First-principles data

| Compound | Space group | Case | Method | Remark | Result | lab value |
|---|---|---|---|---|---|---|
| cubic BaSnO3 | Pm-3m | neutral Sn vacancy, 35-atom supercell | LDA | - | computed widest gap in the density of states around E_F 1.775 eV; computed energy gap between occupied and unoccupied states 0.000 eV | undoped BaSnO3 (perovskite, Pm-3m): band gap 3.1 eV |
| PtS | P42/mmc | P substituting for S, 25% P doping | rSCAN | - | computed widest gap in the density of states around E_F 0.807 eV; computed energy gap between occupied and unoccupied states 0.000 eV | undoped PtS (tetragonal, B17, P42/mmc): optical gap 0.8 eV (polycrystal) |
| Na6Cl5Br | C2/m | neutral Cl vacancy (site 1 of 3), 36-atom supercell | HSE06 | - | computed widest gap in the density of states around E_F 4.090 eV; computed energy gap between occupied and unoccupied states 0.833 eV; net spin magnetic moment per cell 1 μB; maximum site-projected spin moment 0.019 μB | - |
| InGa3Al2N6 | Cm | Ge substituting for Ga (site 3 of 3), 11.1% Ge doping | PBEsol+D3(BJ) | - | computed widest gap in the density of states around E_F 1.506 eV; computed energy gap between occupied and unoccupied states 0.000 eV | - |
| AlN | F-43m | Cd substituting for Al, 1 in 27 | PBE+D3 | doubtful: a missing or small moment may come from starting with too little spin, or none | computed widest gap in the density of states around E_F 2.902 eV | undoped AlN (zinc blende, F-43m): band gap 5.34 eV (indirect) |
| LiAuS | Fddd | neutral Li self-interstitial, 24-atom supercell | PBE | - | computed widest gap in the density of states around E_F 1.355 eV; computed energy gap between occupied and unoccupied states 0.000 eV | - |
| Ge3Si3N8 | Cc | - | HSEsol | - | computed widest gap in the density of states around E_F 4.540 eV; computed energy gap between occupied and unoccupied states 4.540 eV | - |
| Ge | P43212 | - | HSE06 | - | computed widest gap in the density of states around E_F 0.836 eV; computed energy gap between occupied and unoccupied states 0.836 eV | - |
| Zn5S3Se2 | Cm | Cl substituting for S (site 2 of 3), site fraction 1/9 | PBEsol | - | computed widest gap in the density of states around E_F 1.198 eV; computed energy gap between occupied and unoccupied states 0.000 eV | - |
| Pb7S2Te5 | C2/m | neutral S self-interstitial, 42-atom supercell | r2SCAN | - | computed widest gap in the density of states around E_F 0.783 eV; computed energy gap between occupied and unoccupied states 0.783 eV | - |
| Mg2Cd2S3Se | Cmmm | -1% (010) epitaxial strain, {001} in tetragonal indexing | HSE06 | - | computed widest gap in the density of states around E_F 0.976 eV; computed energy gap between occupied and unoccupied states 0.976 eV | - |
| Sn2GeSiO8 | Cmm2 | neutral Si antisite on the Sn site (site 2 of 2), 24-atom supercell | PBE0 | - | computed widest gap in the density of states around E_F 3.523 eV; computed energy gap between occupied and unoccupied states 3.523 eV | - |
| SiO2 | P3121 | - | HSE06@PBE | - | computed widest gap in the density of states around E_F 7.945 eV; computed energy gap between occupied and unoccupied states 7.945 eV | band gap 9.0 eV (quartz, approximate) |
| Mg2GeSiO6 | R3 | neutral Si-on-Ge antisite, 40-atom cell | PBEsol | - | computed widest gap in the density of states around E_F 4.440 eV; computed energy gap between occupied and unoccupied states 4.440 eV | - |
| LiCuO | C2/m | neutral Cu vacancy (5-fold site), 24-atom supercell | PBE | doubtful: the moment doesn't fit the electron count, so bands are partly filled on this k-mesh | computed widest gap in the density of states around E_F 1.398 eV; computed energy gap between occupied and unoccupied states 0.000 eV | - |
| In2S3 | P61 | - | HSE06@PBE | - | computed widest gap in the density of states around E_F 2.650 eV; computed energy gap between occupied and unoccupied states 2.650 eV | In2S3 (β, I41/amd): band gap 2.0 eV |
| PbMgSeTe | R3m | neutral Mg self-interstitial, 28-atom supercell | LDA | - | computed widest gap in the density of states around E_F 0.381 eV; computed energy gap between occupied and unoccupied states 0.000 eV | - |
| Zn5S3SeTe | Cm | neutral Se antisite on the S site (site 3 of 3), 30-atom supercell | PBE0@PBE | - | computed widest gap in the density of states around E_F 1.839 eV; computed energy gap between occupied and unoccupied states 1.839 eV | - |
| HfSn3S8 | R-3m | - | RPBE | - | computed widest gap in the density of states around E_F 0.815 eV; computed energy gap between occupied and unoccupied states 0.815 eV | - |
| ceria (CeO2) | Fm-3m | neutral O interstitial, 24-atom cell | HSE06 | - | computed widest gap in the density of states around E_F 3.277 eV; computed energy gap between occupied and unoccupied states 3.277 eV | undoped CeO2 (Fm-3m): band gap 3.2 eV (bulk) |
| willemite-II Si3N4 | I-43d | neutral N vacancy, 28-atom supercell | PBEsol+D3(BJ) | - | computed widest gap in the density of states around E_F 1.738 eV; computed energy gap between occupied and unoccupied states 0.000 eV | undoped Si3N4 (amorphous): band gap 5.0 eV (298 K) |
| ZrO2 | P42/nmc | - | rSCAN | - | computed widest gap in the density of states around E_F 4.522 eV; computed energy gap between occupied and unoccupied states 4.522 eV | band gap 5.8 eV (tetragonal) |
| YAlO3 | R32 | - | PBE+U | - | computed widest gap in the density of states around E_F 4.184 eV; computed energy gap between occupied and unoccupied states 4.184 eV | - |
| WMoS2Se2 | P3m1 | - | HSE06@PBE | - | computed widest gap in the density of states around E_F 1.156 eV; computed energy gap between occupied and unoccupied states 1.156 eV | WMoS2Se2 (alloy, P63/mmc): optical gap 1.74 eV (nanostructure, UV-Vis absorbance) |
| KPd2O3 | R-3m | neutral K vacancy, 24-atom cell | PBEsol | doubtful: the moment doesn't fit the electron count, so bands are partly filled on this k-mesh | computed widest gap in the density of states around E_F 0.639 eV; computed energy gap between occupied and unoccupied states 0.000 eV | - |
| Si5C3Ge2 | C2 | - | PBE | - | computed widest gap in the density of states around E_F 0.534 eV; computed energy gap between occupied and unoccupied states 0.534 eV | - |
| Ge3N4 | I-43d | C substituting for N, 1 in 16 | PBE+D3 | - | computed widest gap in the density of states around E_F 1.040 eV; computed energy gap between occupied and unoccupied states 1.040 eV | - |
| 1T-HfS2 | P-3m1 | under -1% of biaxial strain in the (0001) plane | HSE06 | - | computed widest gap in the density of states around E_F 1.591 eV; computed energy gap between occupied and unoccupied states 1.591 eV | unstrained HfS2 (P-3m1): band gap 1.96 eV (indirect) |
| CaIn2O4 | Fd-3m | - | PBE+D3 | - | computed widest gap in the density of states around E_F 2.120 eV; computed energy gap between occupied and unoccupied states 2.120 eV | CaIn2O4 (Pnma): band gap 3.2 eV (powder, approximate, RuO2-loaded photocatalyst) |
| HfSnSSe3 | P3m1 | - | LDA | - | computed widest gap in the density of states around E_F 0.346 eV; computed energy gap between occupied and unoccupied states 0.346 eV | - |
| tetragonal HfO2 | - | neutral Hf vacancy, 48-atom supercell | PBEsol | - | computed widest gap in the density of states around E_F 3.821 eV; computed energy gap between occupied and unoccupied states 0.049 eV | HfO2 (phase not stated): band gap 6.0 eV (gate oxide) |
| 4H-SiC | P63mc | Al substituting for Si (site 2 of 2), 1 in 16 | GFN1-xTB (tight binding) | - | computed widest gap in the density of states around E_F 2.201 eV; computed energy gap between occupied and unoccupied states 0.000 eV | undoped SiC (4H polytype, P63mc): band gap 3.26 eV |